Calculated properties

[DFT-LDA] rutile titanium dioxide: volume per atom = 10.1 Å³/atom [expt.: volume 10.41 Å³/atom (diffraction)]
[MACE-MPA-0 (machine-learned potential)] Ga6As4BiSb in #115, 1:1 superlattice: volume per atom = 26.1 Å³/atom
[r²SCAN+rVV10] WMoSe2Te2 in P3m1: volume per atom = 23.0 Å³/atom
[GGA-PBEsol] wurtzite AlN in P63mc: volume per atom = 10.5 Å³/atom [expt.: volume 10.43 Å³/atom (diffraction)]
[PET-MAD-S 1.6+D3(BJ) (machine-learned potential)] ordered Cd0.5Zn0.5S0.75Te0.25 in #25: volume per atom = 24.0 Å³/atom
[GGA-PBEsol] AlPtBa in #187: volume per atom = 26.5 Å³/atom
[PET-OMat-S (machine-learned potential)] full-Heusler FeCo2Ge: volume per atom = 11.8 Å³/atom
[GGA-PBEsol] InScN2 in P3m1: volume per atom = 14.7 Å³/atom
[GGA-PBEsol] titanium aluminide in #123, 3:3 superlattice: volume per atom = 16.3 Å³/atom
[PBE+D4] Ba6PNBi2 in #164, 1:1 superlattice: volume per atom = 38.6 Å³/atom
[DFT-LDA] NiPtGe2 in #31: volume per atom = 14.6 Å³/atom
[EAM (force field)] silver in #225: volume per atom = 17.1 Å³/atom [expt.: volume 16.87 Å³/atom (diffraction)]
[GGA-PBEsol] ZnCNi3 in Pm-3m: volume per atom = 10.3 Å³/atom
[MACE-MPA-0 (machine-learned potential)] PtNi6CuFe2Y2 in #187, 1:1 superlattice: volume per atom = 14.6 Å³/atom
[optB88-vdW] SnZnRu2 in #123: volume per atom = 15.7 Å³/atom
[r²SCAN+rVV10] face-centered cubic rhodium: volume per atom = 13.7 Å³/atom [expt.: volume 13.75 Å³/atom (diffraction)]
[GGA-PBEsol] ZrSnSe2S2 in Cmmm, 3 + 3 superlattice: volume per atom = 24.6 Å³/atom
[vdW-DF-cx] ordered Zr0.5Ti0.5Si in #31: volume per atom = 16.2 Å³/atom
[GGA-PBE] PdNiSi2 in #11: volume per atom = 13.7 Å³/atom
[optB88-vdW] wurtzite mercury selenide: volume per atom = 29.6 Å³/atom [expt.: HgSe (F-43m): volume 27.98 Å³/atom (diffraction)]
[MACE-MPA-0 (machine-learned potential)] MnP-type palladium monogermanide in #62: volume per atom = 16.5 Å³/atom [expt.: volume 15.75 Å³/atom (diffraction)]
[PET-MAD-S 1.6 (machine-learned potential)] ordered In0.25Ga0.25Al0.5As0.25P0.5Sb0.25 in #6, 3:3 superlattice: volume per atom = 24.4 Å³/atom
[GGA-PBE] Ni2BaP2 in #139: volume per atom = 18.7 Å³/atom
[PET-MAD-S 1.6 (machine-learned potential)] A15 GaNb3: volume per atom = 17.4 Å³/atom [expt.: volume 17.21 Å³/atom (diffraction)]